Measurements on CsBr (Pm-3m) find a band gap of 7.3 eV. Calculations on rocksalt caesium bromide (Fm-3m) with GW (G0W0 from PBE) yield a calculated direct band gap of 6.882 eV.

Calculations on TiSnS4 (P3m1) ((0001) biaxial strain, ε = +2%) with PBE+D3(BJ) yield a calculated direct band gap of 0.437 eV.

Calculations on carbon dioxide (CO2) (R32) with HSE06@PBE yield a calculated direct band gap of 8.447 eV.

In the lab, CuScO2 (3-layer polytype, R-3m) shows an optical gap of 3.88 eV (powder, UV-vis absorption spectra). Calculations on 2H-copper scandium oxide with HSEsol yield a calculated direct band gap of 3.821 eV.

Measurements on BaSe (NaCl type, Fm-3m) at ambient pressure find a smallest direct gap of 3.66 eV (single crystal, 2 K, direct gap at X point). With DFT-PBEsol, we obtain for B1 barium monoselenide (external pressure of 2 GPa) a calculated direct band gap of 1.914 eV.

With DFT-PBE, we obtain for ordered Hf0.5Zr0.5O2 (P-4m2) a calculated direct band gap of 4.411 eV.

With DFT-PBEsol, we obtain for Mg2Cd4ZnSe7 (R3m) a calculated direct band gap of 0.847 eV.

With HSE06@PBE, we obtain for MoSSe (P3m1) ((0001) biaxial strain, ε = +0.75%) a calculated direct band gap of 1.244 eV.